Calculated properties

Within r2SCAN+rVV10, C8H14N6S2Zn (P-1) is found to have a calculated band gap of 1.83 eV. SrAg₂F₄ (C2/m, monoclinic) was studied in DFT (r2SCAN), where its energy separation between the two highest valence bands equals 0.38 eV. Co₅AuS₈ (F4̄3m, cubic) was studied in DFT (r2SCAN), where its intraband plasma frequency equals 1.79 eV, its root-mean-square Fermi velocity equals 2.57 ×10⁵ m/s, its ρ·λ equals 42.0 ×10⁻¹⁶ Ω m² and its spin polarization P of the electric current equals 100 %. Within DFT (r2SCAN), Sc₃RuZn₈ (R3m, rhombohedral) is found to have a C11 of 196 GPa, a C12 of 65.1 GPa, a C13 of 56.5 GPa, a C33 of 177 GPa, a C44 of 68.0 GPa and a C14 of -2.9 GPa. La3Ga2Ge2 (C2/m) was studied in DFT (r2SCAN), where its real dielectric function ε1(633 nm) equals 6.0 and its imaginary dielectric function ε2(633 nm) equals 18. ZrPd₆Sb (P4/mmm, tetragonal) was studied in DFT (r2SCAN), where its zirconium 4d density of states at the Fermi energy per eV per zirconium atom equals 0.49, its palladium 4d density of states at the Fermi energy per eV per palladium atom equals 0.33, its antimony 5s density of states at the Fermi energy per eV per antimony atom equals 0.022 and its antimony 5p density of states at the Fermi energy per eV per antimony atom equals 1.03. Within DFT (r2SCAN), Rh2Ir (I4/mmm) is found to have an electric field gradient (EFG) Vzz at rhodium nuclei of -0.38 ×10²¹ V/m² and a η of the EFG at Rh of 0.00. Ni₇GaAs₂ (I4/mmm, tetragonal) was studied in DFT (r2SCAN), where its nickel 3d density of states at the Fermi energy per eV per nickel atom equals 0.35, its gallium 4s density of states at the Fermi energy per eV per gallium atom equals 0.059, its gallium 4p density of states at the Fermi energy per eV per gallium atom equals 0.14, its arsenic 4s density of states at the Fermi energy per eV per arsenic atom equals 0.024 and its arsenic 4p density of states at the Fermi energy per eV per arsenic atom equals 0.27. LaPd₂PtSi (I4mm, tetragonal) was studied in DFT (r2SCAN), where its DOS at EF with SOC equals 0.53 per eV per atom. KIn₂UCl₈ (P2/m, monoclinic) was studied in r2SCAN+rVV10, where its magnetic moment on the uranium atom equals 1.17 Bohr magnetons. TaIrPd2 (Amm2) was studied in DFT (r2SCAN), where its average net Bader charge per Ta atom equals 1.68 e, its average net Bader charge per Ir atom equals -0.80 e and its average net Bader charge per Pd atom equals -0.44 e. Within r2SCAN+rVV10, La₂AuSb (Cmcm, orthorhombic) is found to have a product of resistivity and electron mean free path along the least favourable axis of 109 ×10⁻¹⁶ Ω m². Within r2SCAN+rVV10, C₇H₄Cl₅FOTi (P2₁/c, monoclinic) is found to have a shortest Ti–Cl bond length of 2.20 angstrom. Within r2SCAN+U+rVV10, NaTl₂MnBr₅ (Cmc2₁, orthorhombic) is found to have a mean combined spin moment of each Mn atom and the polarization it induces of 5 Bohr magnetons. Within DFT (r2SCAN), Nb₂Rh₃Ir₃ (Pmmm, orthorhombic) is found to have a niobium 4d density of states at the Fermi energy per eV per niobium atom of 0.20, a rhodium 4d density of states at the Fermi energy per eV per rhodium atom of 0.39 and an iridium 5d density of states at the Fermi energy per eV per iridium atom of 0.40. V2Se3 (P-1) was studied in DFT (r2SCAN), where its valence band edge splitting ΔEv between spin channels equals 0.29 eV and its E_CBM(opposite spin) − E_CBM equals 0.59 eV. La6Pd2Sn (Immm) was studied in DFT (r2SCAN), where its closest Pd–Pd contact distance equals 2.84 angstrom, its shortest La–Pd bond length equals 2.87 angstrom and its shortest La–Sn bond length equals 3.28 angstrom. ordered In₀.₂₅Ga₀.₂₅Al₀.₅Br₂ (P3̄m1, trigonal) was studied in r2SCAN+rVV10 shifted to the HSE06 gap, where its direct absorption onset at α = 1 μm⁻¹ equals 3.94 eV, its calculated blueshift of the absorption onset from the bandgap equals 0.33 eV, its direct absorption onset at α = 10 μm⁻¹ equals 4.78 eV, its linear absorption coefficient (direct transitions, 589 nm) equals 0.00 per μm and its maximum theoretical PV efficiency for a 0.5-micrometer-thick absorber (direct absorption only) equals 0.1 %. Within DFT (r2SCAN), SrLa₃Zn₄ (P4/mmm, tetragonal) is found to have an unscreened intraband plasma energy of 3.63 eV, a lowest bare plasma energy over all polarisations of 3.54 eV, a lowest plasmon energy ħω_pl of 11.54 eV, a −ε′/ε″ (633 nm) of 0.25, an absorptance averaged over the solar spectrum in the opaque limit of 37 % and a visible light transmittance of a 10 nm film of 23 %. Zn₂GeF₈ (C2/m, monoclinic) was studied in r2SCAN + spin-orbit coupling, where its r2SCAN band gap with spin-orbit coupling equals 4.66 eV. calcium peroxide (C2/c, monoclinic) was studied in DFT (r2SCAN), where its bulk modulus divided by modulus of rigidity equals 2.09, its longitudinal acoustic velocity equals 7.18 km/s, its shear wave velocity equals 3.88 km/s, its average speed of sound equals 4.33 km/s, its θD equals 553 K and its minimum phonon thermal conductivity equals 1.5 W/(m K). Ca₂GaRhO₆ (P2₁/c, monoclinic) was studied in DFT (r2SCAN), where its magnetic moment on the rhodium atom equals 0.87 Bohr magnetons. Within r2SCAN+rVV10, RbTlAg₂Cl₅ (P4/mmm, tetragonal) is found to have a calculated band gap with SOC of 0.00 eV. Within DFT (r2SCAN), K3PaTa2O9 (P-3m1) is found to have a formation energy relative to the convex hull of 11 meV/atom, an E_coh per atom of 6.42 eV/atom, a ρ_calc of 6.80 g/cm³ and a formation energy per atom including spin-orbit coupling of -3.068 eV/atom. C₄H₉NO (P2₁/c, monoclinic) was studied in hybrid DFT (HSE06), where its calculated minimum direct band gap equals 6.70 eV and its calculated band gap with SOC equals 6.62 eV. KMn(SO₄)₂ (P1̄, triclinic) was studied in r2SCAN+U shifted to the HSE06 gap, where its refractive index n for 589 nm light polarised at 41° to the c axis equals 1.62, its index of refraction at 34° to the b-axis for a wavelength of 589 nm equals 1.78 and its refractive index n for 589 nm light polarised at 49° to the c axis equals 1.82. Within DFT (r2SCAN), ScMnRu2 (P4/mmm) is found to have a C11 of 296 GPa, a C12 of 96.3 GPa, a C13 of 119 GPa, a C33 of 254 GPa, a C44 of 97.0 GPa and a C66 of 71.4 GPa. Within DFT (r2SCAN), CaNi₃B₂ (P6/mmm, hexagonal) is found to have a G of 89.0 GPa, a Young's modulus of 229 GPa, a Poisson's ratio of 0.29, a ρ_calc of 6.03 g/cm³, a bulk modulus under hydrostatic loading of 180 GPa and a universal anisotropy of 0.31. Within DFT (r2SCAN), SrSnO3 (C2/m) is found to have a mean atomic volume of 14.9 Å³/atom. Experiment gives SrSnO3 (Pnma) a volume of 13.13 Å³/atom (diffraction). Within r2SCAN+rVV10, Y2AlSb (Amm2) is found to have a shortest Al–Sb bond length of 2.82 angstrom and a shortest Y–Al bond length of 2.98 angstrom. glaserite-type Na₃Fe(PO₄)₂ was studied in r2SCAN+U, where its formation energy relative to the convex hull equals 0.0 meV/atom and its ρ_calc equals 3.31 g/cm³. Ba₂GaIrO₆ (Fm3̄m, cubic) was studied in DFT (r2SCAN), where its saturation magnetic polarisation Js equals 0.18 T and its spin polarization of the density of states at the Fermi level equals -100 %.